Calculated properties

| Formula | Symmetry | Case | Theory | Remark | Volume [Å3/atom] | observed |
|---|---|---|---|---|---|---|
| ordered Ge0.5Si2.5C | #25 | - | AM05 | - | 14.8 | - |
| AlPS4 | I222 | - | DFT (LDA) | doubtful: it relaxed to a cell whose proportions differ from the given one's by over 8% | 22.2 | AlPS4 (P222): volume 23.99 Å³/atom (diffraction) |
| Cd5 S3 Se1 Te2 Zn1 | #8 | - | CAM-B3LYP | - | 28.2 | - |
| monoclinic Cu2SiS3 | - | - | PET-MAD-S 1.6 (machine-learned potential) | - | 17.4 | - |
| V4CrFe | P4/mmm | - | DFT (PBEsol) | - | 12.0 | - |
| KZn2BO3Cl2 | R32 | - | r2SCAN+D3(BJ)-ATM | - | 20.4 | - |
| CaCuMnGe2 | I-4m2 | - | DFT (LDA) | - | 16.5 | - |
| Al1 In1 Se3 | #161 | - | DFT (LDA) | - | 22.1 | - |
| Cl2 I1 Na1 | #15 | +1% isotropic strain within the (001) plane | WC | - | 30.6 | - |
| Br1 Cl1 Sr1 | #129 | - | DFT (r2SCAN) | - | 31.2 | - |
| Ga1 K1 S2 | #140 | - | DFT (PBEsol) | - | 22.5 | - |
| C2 Si1 Ti1 | #156 | at a pressure of 6 GPa | WC | - | 11.2 | - |